Calculated properties

Formula, Space group, System, Theory, Remark, Result, observed
Ba3 Br2 Si1, No. 71, keeping the Ba3SiCl2 lattice, WC, -, electronic density of states near the Fermi level (within about 0.2 eV) 0.396 states/eV per atom, -
SrCu2O3, Cmmm, +2.4% shear strain between [001] and [010], HSE06, -, electronic density of states near the Fermi level (within about 0.2 eV) 0.192 states/eV per atom, -
Ag1 Co3 Ta1 Ti1, No. 160, keeping the TiTaCo3Cu lattice, PBEsol, -, electronic density of states near the Fermi level (within about 0.2 eV) 1.200 states/eV per atom, -
Al1 Pd2 Pt2, No. 139, "+3% uniaxial deformation along [100], cell otherwise fixed", r2SCAN, -, electronic density of states near the Fermi level (within about 0.2 eV) 0.954 states/eV per atom; elastic strain energy 10.55 meV per atom; σ_uniaxial (tensile > 0) 7.241 GPa, -
ZrAl3-type Pd3In, I4/mmm, +1% uniaxial strain along [001], LDA, "doubtful: the average over energy may be far from the value at the Fermi level itself, and can even change the other way", electronic density of states near the Fermi level (within about 0.2 eV) 0.513 states/eV per atom, -
Ga2 Nb3 Ru3, No. 160, keeping the V3Ru3Ga2 lattice, r2SCAN, -, electronic density of states near the Fermi level (within about 0.2 eV) 0.654 states/eV per atom, -
Ge2 Pd3 Ru1 Si2, No. 99, -, MS0, -, electronic density of states near the Fermi level (within about 0.2 eV) 0.190 states/eV per atom; spin polarisation in the vicinity of the Fermi level 16.48 %; largest local magnetic moment (spin contribution) 0.563 μ_B, -
Au1 Pd2 Pt1, No. 123, "(001) in-plane biaxial strain of +3%, no out-of-plane cell relaxation", LDA, -, electronic density of states near the Fermi level (within about 0.2 eV) 1.554 states/eV per atom; Fermi-surface average of v_F 2.577 10⁵ m/s; elastic strain energy 37.53 meV per atom; mean biaxial stress (tension positive) 12.37 GPa, -
C2 Ge1 Si7, No. 160, -, vdW-DF3-opt2, -, electronic density of states near the Fermi level (within about 0.2 eV) 0.085 states/eV per atom, -
Ba3 Cu4 La1, No. 123, keeping the Ba3LaAu4 lattice, OFR2, -, electronic density of states near the Fermi level (within about 0.2 eV) 0.978 states/eV per atom, -
Ga1 Hf1 N4 Zr2, No. 10, keeping the ScHfZr2N4 lattice, PBEsol, -, electronic density of states near the Fermi level (within about 0.2 eV) 0.335 states/eV per atom; Hill shear modulus 109.8 GPa; modulus of elasticity (Hill average) 282.2 GPa; Poisson's ratio ν_H in the Hill approximation 0.284; aggregate compressional wave velocity V_P 6.447 km/s; v_t (polycrystal) 3.538 km/s, -
Ni2 Re1 Rh5, No. 139, -, PBEsol, -, electronic density of states near the Fermi level (within about 0.2 eV) 1.207 states/eV per atom; spin polarisation in the vicinity of the Fermi level -10.07 %; largest local magnetic moment (spin contribution) 0.251 μ_B, -
Zr3Ir2PdAl3, P-62m, on the lattice of Zr3Co2PdAl3, r2SCAN, -, electronic density of states near the Fermi level (within about 0.2 eV) 0.363 states/eV per atom, -
C2 Fe2 Y1, No. 139, keeping the LaFe2C2 lattice, optPBE-vdW, -, electronic density of states near the Fermi level (within about 0.2 eV) 0.718 states/eV per atom, -
In1 Ir7, No. 225, -, r2SCAN, doubtful, electronic density of states near the Fermi level (within about 0.2 eV) 0.695 states/eV per atom, -
Mo1 S2, No. 186, keeping the VS2 lattice, BEEF-vdW, -, electronic density of states near the Fermi level (within about 0.2 eV) 0.475 states/eV per atom, -
C1 Sc1 Te1 Y1, No. 186, keeping the YScCSe lattice, r2SCAN, -, electronic density of states near the Fermi level (within about 0.2 eV) 0.130 states/eV per atom; Hill shear modulus 80.83 GPa; modulus of elasticity (Hill average) 204.9 GPa; single-crystal elastic constant C11 223.1 GPa; single-crystal elastic constant C12 92.49 GPa; single-crystal elastic constant C13 110.5 GPa, -
Ag1 Ca2 Cu1 La2 Pd2, No. 8, under 1.5 GPa, LDA, -, electronic density of states near the Fermi level (within about 0.2 eV) 0.700 states/eV per atom, -
La1 O3 Ti1, No. 74, keeping the LaGaO3 lattice, HSE06, -, electronic density of states near the Fermi level (within about 0.2 eV) 0.337 states/eV per atom, -
FeCo2Ni2, R3m, "+1.5% biaxial strain in the (0001) plane, other dimensions held", r2SCAN, -, electronic density of states near the Fermi level (within about 0.2 eV) 1.023 states/eV per atom; spin polarisation in the vicinity of the Fermi level -74.40 %; largest local magnetic moment (spin contribution) 2.817 μ_B, -
Cl5 O2 U2, No. 65, -, r²SCAN+SOC, doubtful, electronic density of states near the Fermi level (within about 0.2 eV) 0.561 states/eV per atom, -
Al1 O1 Zr3, No. 63, +1.5% (001) biaxial strain, r2SCAN, -, electronic density of states near the Fermi level (within about 0.2 eV) 0.508 states/eV per atom; elastic strain energy 5.903 meV per atom; mean biaxial stress (tension positive) 3.620 GPa, -
Sn1 Ti2 W1, No. 63, -, vdW-DF3-opt2, -, electronic density of states near the Fermi level (within about 0.2 eV) 0.419 states/eV per atom, -
Co1 Pt1, No. 51, under 20 GPa, r2SCAN, -, electronic density of states near the Fermi level (within about 0.2 eV) 0.753 states/eV per atom; Fermi-surface average of v_F 3.816 10⁵ m/s; spin polarisation in the vicinity of the Fermi level -62.83 %; largest local magnetic moment (spin contribution) 2.136 μ_B, "Co1 Pt1 (P4/mmm): ordered moment = 1.7 μB (for Co, on a powder)"
Au5 Ta1, No. 65, -, SCAN+rVV10, -, electronic density of states near the Fermi level (within about 0.2 eV) 0.598 states/eV per atom, -
Mo1 Ta6 W1, No. 139, -, TM, -, electronic density of states near the Fermi level (within about 0.2 eV) 1.108 states/eV per atom, -
Ag1 Au2 Co1 In2, No. 156, -, PBEsol, -, electronic density of states near the Fermi level (within about 0.2 eV) 0.566 states/eV per atom, -
Ag3 Cd1, No. 221, -, WC, -, electronic density of states near the Fermi level (within about 0.2 eV) 0.267 states/eV per atom; Fermi-surface average of v_F 12.75 10⁵ m/s, -
Al1 Mg2 Rh1, No. 194, -, LDA, -, electronic density of states near the Fermi level (within about 0.2 eV) 0.565 states/eV per atom, -
Sc4PdNi3, R-3m, -3% biaxial strain in the (0001) plane, PBEsol, -, electronic density of states near the Fermi level (within about 0.2 eV) 0.664 states/eV per atom; elastic strain energy 18.65 meV per atom; mean biaxial stress (tension positive) -6.280 GPa, -
Co5 Cu4 Ni1, No. 156, -, optB86b-vdW, -, electronic density of states near the Fermi level (within about 0.2 eV) 0.925 states/eV per atom; spin polarisation in the vicinity of the Fermi level -62.55 %; largest local magnetic moment (spin contribution) 1.594 μ_B, -
Cd1 Mn2 Rh3, No. 123, -, PBEsol, -, electronic density of states near the Fermi level (within about 0.2 eV) 0.831 states/eV per atom; spin polarisation in the vicinity of the Fermi level 66.21 %; largest local magnetic moment (spin contribution) 3.168 μ_B, -